Computed values

Crystal; Space group; Theory; C33 [GPa]; C44 [GPa]; C66 [GPa]; experiment
stibnite Sb2S3; Pnma; AM05; 43.6; 27.2; 4.7; -
Ge₃O₁₁Pb₅; P3, #143; vdW-DF-cx; 92.9; 20.0; 20.7; C33 = 94.2 GPa (298 K, ultrasonic), C44 = 22.3 GPa (298 K, ultrasonic), C66 = 21.3 GPa (298 K, ultrasonic pulse superposition)
post-perovskite CaO₃Pt; -; optB86b-vdW; 314; 68.4; 88.6; -
filled skutterudite CeFe4P12; Im-3; OFR2; 367; 133; 133; -
GdFe3(BO3)4; R32; r²SCAN0; 231; 56.1; 80.3; -
hexagonal close-packed Tc; -; vdW-DF-cx; 590; 138; 140; -
thenardite-type Cd₂O₄Si; -; revTPSS; 268; 22.5; 38.1; -
Ca2Fe2O5; Pnma; B3LYP; 217; 68.9; 65.9; -